formula, space group, system, measured, functional, remark, result
Nb₂PdSn₂, Imma, -, -, r2SCAN meta-GGA, -, density 8.96 g/cm^3; energy relative to the most stable decomposition products 55 meV atom⁻¹; cohesive energy Ec 4.97 eV/atom; total density of states (TDOS) at EF 0.53 per eV per atom
Zn₃InAlN₄, Pc, -, -, r2SCAN meta-GGA, -, mean atomic volume 12.2 A^3/atom
Cr₂Se₂IBr, P3m1, -, -, HSE06 hybrid DFT, -, calculated smallest valence-to-conduction band separation at the same k-point 1.93 eV
ScZn₂Ga, P3m1, -, -, r2SCAN meta-GGA, -, ΔEf -0.44 eV/atom
MnGe, P63/mmc, (20-21) surface, -, r2SCAN meta-GGA, -, electron work function 4.44 eV
BiCoGeO₅, P2₁/c, -, -, r2SCAN+U+rVV10, -, ΔEf -1.53 eV/atom
ScSiO₃, P2₁/c, -, -, r2SCAN meta-GGA, -, magnetization M 0.00 μB/atom
Fe₃CoAl₄, I4/mmm, (101) surface plane, -, r2SCAN meta-GGA, -, γ_surf 2.03 J m⁻²
CuMgCoO₃, P2₁/c, -, -, r2SCAN+U, the magnetic order is undecided, maximum on-site magnetic moment 2.50 μ_B; Js 0.40 T; energy advantage of parallel spin alignment over the best alternative arrangement -88 meV per magnetic atom
Nb₃CrFe₃Co₃Ge₂, P3m1, -, -, r2SCAN meta-GGA, -, magnetization M 0.38 μB/atom
TeO₃, Cmcm, -, TeO3 (α): density 5.07 g/cm³, r2SCAN+rVV10, -, density 5.74 g/cm^3; cohesive energy Ec 3.65 eV/atom
Ni3VO5, P21/m, -, -, r2SCAN+U, -, mean atomic volume 9.9 A^3/atom
Mg₂AsN₃, Cmc2₁, -, -, r2SCAN meta-GGA, -, modulus of rigidity 77 GPa; E 196 GPa
Ag2HfVO5, C2/c, -, -, r2SCAN+U, -, magnetization M 0.00 μB/atom
MnSnO₄, I4₁md, -, -, r2SCAN meta-GGA, -, magnetization M 0.00 μB/atom
Sc₂OsCd, P4/mmm, -, -, r2SCAN+rVV10, -, ΔEf -0.48 eV/atom
MgPt₃O₆, Cmmm, -, -, r2SCAN meta-GGA, -, ΔEf -1.14 eV/atom
FeHfNS₂, C2/m, -, -, r2SCAN+rVV10, -, density 6.21 g/cm^3; energy relative to the most stable decomposition products 96 meV atom⁻¹; cohesive energy Ec 5.72 eV/atom
MnCo₂Ir, P4/nmm, -, -, r2SCAN meta-GGA, -, mean atomic volume 12.6 A^3/atom
Cu₂SnO₅, P1, -, -, r2SCAN+rVV10, -, density 5.92 g/cm^3; energy relative to the most stable decomposition products 93 meV atom⁻¹; cohesive energy Ec 4.31 eV/atom; total density of states (TDOS) at EF 0.06 per eV per atom
MgMn₃Ge₂, P4mm, -, -, r2SCAN meta-GGA, -, ΔEf -0.20 eV/atom
Ti₃W₆Co, P4/mmm, -, -, r2SCAN meta-GGA, -, bulk modulus B0 229 GPa
monoclinic ZnAs₂, -, no spin, "ZnAs2 (monoclinic, P21/c): band gap 1.05 eV (exciton optical spectroscopy)", r2SCAN+rVV10, -, calculated VBM–CBM gap 0.50 eV
BaHgSnTe₄, Ama2, (110) surface plane, -, r2SCAN+rVV10, -, ionisation energy 5.56 eV